Computed values

Task: estimate the PBEsol result for fcc calcium metal (+2% biaxial strain in the (111) plane) (remark: doubtful).
Answer: Drude ħω_p (rms average over x, y and z) 3.954 eV and intraband plasma frequency ωp (E ∥ ab) 4.088 eV

Task: estimate the PBEsol result for kotulskite (palladium monotelluride) (at 2 GPa) (remark: doubtful).
Answer: Drude ħω_p (rms average over x, y and z) 5.969 eV and intraband plasma frequency ωp (E ∥ ab) 5.462 eV

Task: estimate the PBEsol result for D022 NbAl3 (I4/mmm) (remark: doubtful).
Answer: Drude ħω_p (rms average over x, y and z) 1.640 eV, intraband plasma frequency ωp (E ∥ ab) 1.585 eV, c-axis unscreened plasma energy 1.745 eV and ρ × λ parallel to the c axis 65.52 10⁻¹⁶ Ω m²

Task: estimate the PBEsol result for rhombohedral Sb (R-3m).
Answer: Drude ħω_p (rms average over x, y and z) 2.488 eV, intraband plasma frequency ωp (E ∥ ab) 2.722 eV, c-axis unscreened plasma energy 1.939 eV, directionally averaged resistivity–mean free path product 72.82 10⁻¹⁶ Ω m², ρλ perpendicular to the c-axis 63.12 10⁻¹⁶ Ω m² and ρ × λ parallel to the c axis 105.1 10⁻¹⁶ Ω m²

Task: estimate the AM05 result for Os1 Si1 (Pm-3m).
Answer: Drude ħω_p (rms average over x, y and z) 6.084 eV, directionally averaged resistivity–mean free path product 16.08 10⁻¹⁶ Ω m², polycrystalline Poisson's ratio ν (Hill average) 0.299, longitudinal wave velocity of the polycrystalline aggregate 6.054 km s⁻¹, polycrystalline transverse sound velocity 3.244 km s⁻¹ and Debye temperature (elastic) 463.8 K

Task: estimate the PBEsol result for Cu1 Li3 (Pm-3m).
Answer: Drude ħω_p (rms average over x, y and z) 6.127 eV, directionally averaged resistivity–mean free path product 10.59 10⁻¹⁶ Ω m², polycrystalline Poisson's ratio ν (Hill average) 0.305, longitudinal wave velocity of the polycrystalline aggregate 4.329 km s⁻¹, polycrystalline transverse sound velocity 2.292 km s⁻¹ and Debye temperature (elastic) 311.2 K

Task: estimate the r2SCAN result for WC-type vanadium(III) nitride.
Answer: Drude ħω_p (rms average over x, y and z) 1.589 eV, intraband plasma frequency ωp (E ∥ ab) 1.649 eV, c-axis unscreened plasma energy 1.463 eV, directionally averaged resistivity–mean free path product 65.85 10⁻¹⁶ Ω m², ρλ perpendicular to the c-axis 60.61 10⁻¹⁶ Ω m² and ρ × λ parallel to the c axis 79.63 10⁻¹⁶ Ω m²
In experiments on VN (Fm-3m), the plasma energy is 6.4 eV (film, 300 nm, spectroscopic ellipsometry) and the plasma energy is 8.04 eV (film, 295 K, Drude-Lorentz fit to published optical spectra).

Task: estimate the PW91 result for bct indium metal (+4.5% shear strain between [001] and [100]) (remark: doubtful: the k-mesh, or the interpolation on it, may be too coarse).
Answer: Drude ħω_p (rms average over x, y and z) 10.13 eV and directionally averaged resistivity–mean free path product 7.354 10⁻¹⁶ Ω m²
In experiments on unstrained In (I4/mmm), the plasma energy is 10.9 eV (unrestricted Drude plus two-Lorentz fit).

Task: estimate the r2SCAN result for Ag1 Li1 (P4/mmm) (3 + 3 superlattice).
Answer: Drude ħω_p (rms average over x, y and z) 6.608 eV, intraband plasma frequency ωp (E ∥ ab) 6.663 eV, c-axis unscreened plasma energy 6.496 eV, directionally averaged resistivity–mean free path product 11.46 10⁻¹⁶ Ω m², ρλ perpendicular to the c-axis 11.15 10⁻¹⁶ Ω m² and ρ × λ parallel to the c axis 12.13 10⁻¹⁶ Ω m²

Task: estimate the PBEsol result for CsCl-type ruthenium monosilicide (Pm-3m) (+0.75% uniaxial strain along [110]).
Answer: Drude ħω_p (rms average over x, y and z) 5.599 eV, directionally averaged resistivity–mean free path product 17.64 10⁻¹⁶ Ω m², E_strain 0.422 meV per atom and σ (uniaxial, tension positive) 1.559 GPa

Task: estimate the PBEsol result for Cd1 N1 Ti3 (Pm-3m).
Answer: Drude ħω_p (rms average over x, y and z) 2.896 eV, directionally averaged resistivity–mean free path product 13.04 10⁻¹⁶ Ω m², polycrystalline Poisson's ratio ν (Hill average) 0.278, longitudinal wave velocity of the polycrystalline aggregate 6.745 km s⁻¹, polycrystalline transverse sound velocity 3.743 km s⁻¹ and Debye temperature (elastic) 513.2 K

Task: estimate the PBEsol result for titanium diantimonide (TiSb2) (I4/mcm).
Answer: Drude ħω_p (rms average over x, y and z) 1.609 eV, intraband plasma frequency ωp (E ∥ ab) 1.513 eV, c-axis unscreened plasma energy 1.785 eV, directionally averaged resistivity–mean free path product 69.15 10⁻¹⁶ Ω m², ρλ perpendicular to the c-axis 84.43 10⁻¹⁶ Ω m² and ρ × λ parallel to the c axis 50.77 10⁻¹⁶ Ω m²

Task: estimate the r2SCAN result for Ge1 Mg1 Na1 (P4/nmm).
Answer: Drude ħω_p (rms average over x, y and z) 3.884 eV, intraband plasma frequency ωp (E ∥ ab) 4.538 eV, c-axis unscreened plasma energy 2.016 eV, directionally averaged resistivity–mean free path product 19.07 10⁻¹⁶ Ω m², ρλ perpendicular to the c-axis 14.55 10⁻¹⁶ Ω m² and ρ × λ parallel to the c axis 50.38 10⁻¹⁶ Ω m²